DFT-PBEsol gives LiNbO3-type magnesium metatitanate (biaxially strained by -1% in the (10-10) plane) a strain energy of 1.949 meV/atom and a mean in-plane stress σ_∥ (positive = tensile) of -3.103 GPa.
DFT (r2SCAN) gives CV2 in P-3m1 (+5.4% shear strain between [0001] and [1-100]) an average nearest-neighbor distance of 2.009 angstrom, a minimum first-shell distance around C of 2.009 angstrom and a distance from C to its farthest first-shell neighbor of 2.022 angstrom.
DFT (r2SCAN) predicts that cubic Al4 Cd3 Mg4 Zn1 in P-43m has an enthalpy of formation of 0.1 eV/atom.
optB88-vdW gives hexagonal Ag1 Cu1 Sr1 in P-6m2 a N(E) within ~0.2 eV of E_F of 0.393 states/eV per atom, a Hill shear modulus of 19.58 GPa, an E_VRH of 51.18 GPa, a c11 of 82.59 GPa, a c12 of 46.00 GPa and a c13 of 28.80 GPa.
MACE-MPA-0 (machine-learned potential) predicts that orthorhombic Cd1 Ir3 in Imm2 has an average volume per atom of 16 Å^3/atom.
PET-MAD-S 1.6 (machine-learned potential) predicts that monoclinic B1 Cl1 Mg2 N2 in C2/c has an average volume per atom of 15 Å^3/atom. Measurements on B1 Cl1 Mg2 N2 (Pbca) find a volume of 14.26 Å³/atom (diffraction).
PET-OMat-S (machine-learned potential) predicts that CrB-type scandium monosilicide (under an applied pressure of 7.5 GPa) has a lowest Γ-point phonon frequency excluding acoustic modes (imaginary reported as negative) of 196.5 1/cm.
DFT (LDA) predicts that trigonal Br3 Cl1 H2 Sc2 in P3m1 has a harmonic average of the effective mass of holes over crystal directions of 1.206 m_e, a Hill shear modulus of 24.77 GPa, an E_VRH of 61.82 GPa, a c11 of 139.2 GPa and a c12 of 34.35 GPa.
DFT (r2SCAN) predicts that tetragonal Ca1 O2 Sr1 in I4₁/amd has a unit-cell edge length a of 5.000 angstrom, a c-axis lattice parameter of 9.926 angstrom, a density ρ of 4.274 g/cm^3, an average nearest-neighbor distance of 2.412 angstrom, a minimum first-shell distance around Sr of 2.502 angstrom and a distance from Sr to its farthest first-shell neighbor of 2.581 angstrom.
hybrid DFT (HSE06) gives trigonal Cd1 Cs1 F6 Sc1 in P312 an average volume per atom of 21 Å^3/atom.
DFT-PBEsol gives tetragonal Ba2 O1 Sn1 Sr1 in P4/mmm a shear sound speed (polycrystalline) of 2.321 km s⁻¹ and a Debye temperature derived from elastic moduli of 246.6 K.
PET-OMAD-S (machine-learned potential) gives trigonal Pd4 Se5 Te3 in P3m1 a Hill shear modulus of 22.14 GPa, an E_VRH of 60.08 GPa, a maximum phonon frequency at Γ (simulation cell) of 208.5 1/cm, a mixing energy relative to PdTe₂ and PdSe₂ in the P-3m1 structure of 1.734 meV/atom, a polycrystalline Poisson's ratio ν (Hill average) of 0.357 and a longitudinal wave speed c_L in a polycrystal of 3.529 km s⁻¹.
DFT (r2SCAN) gives orthorhombic F2 Lu1 S2 Sc1 in Imma (remark: doubtful) a harmonic average of the effective mass of holes over crystal directions of 0.511 m_e.
hybrid DFT (HSE06) gives tetragonal Al1 Au2 Ba1 Zn1 in I-4m2 a calculated E_gap of 0.0 eV.
MACE-MPA-0 (machine-learned potential) predicts that rhombohedral Ag3 Na3 Sb2 in R-3m (uniaxial [0001] strain of +2%, laterally clamped) has a lowest Γ-point phonon frequency excluding acoustic modes (imaginary reported as negative) of 44.16 1/cm.
HSE03 predicts that Sn5S2Se2Te in R3m (+2.4% biaxial strain in the (10-10) plane) (remark: doubtful: the gap is so narrow that the bands may be crossed or inverted) has a calculated E_gap of 0.1 eV.
PET-OMat-S+D3(BJ) (machine-learned potential) gives Rb2TiCl4Br2 in I4/mmm an enthalpy of formation of -2.0 eV/atom.
vdW-DF-cx gives tetragonal Cd1 S3 Zn2 in I-4m2 (biaxially strained by +1.5% in the (001) plane) a strain energy of 1.843 meV/atom and a mean in-plane stress σ_∥ (positive = tensile) of 0.998 GPa.
hybrid DFT (HSE06) predicts that HgTlInSnI4 in Cm (remark: doubtful) has a harmonic average of the effective mass of holes over crystal directions of 0.667 m_e.
DFT (r2SCAN) gives TiV2Si2C5 in P3m1 a N(E) within ~0.2 eV of E_F of 0.447 states/eV per atom.
r2SCAN+D3(BJ) predicts that trigonal Br1 La1 Pt1 in P-3m1 has a unit-cell edge length a of 4.322 angstrom, a c-axis lattice parameter of 10.87 angstrom, a density ρ of 7.819 g/cm^3, an average nearest-neighbor distance of 2.916 angstrom and an average distance from Br to its 3 nearest neighbors of 3.119 angstrom.
DFT (r2SCAN) gives orthorhombic Ca2 Ir1 N2 Rh1 in Pmmm (at the lattice parameters of Sr₂IrRhN₂) a N(E) within ~0.2 eV of E_F of 0.326 states/eV per atom.
AK13 predicts that cubic Co4 Ge3 Si1 V4 in P-43m has a calculated minimum direct band gap of 1.114 eV.
AM05 predicts that trigonal Ga1 In1 Sb2 in P3m1 has an average volume per atom of 32 Å^3/atom.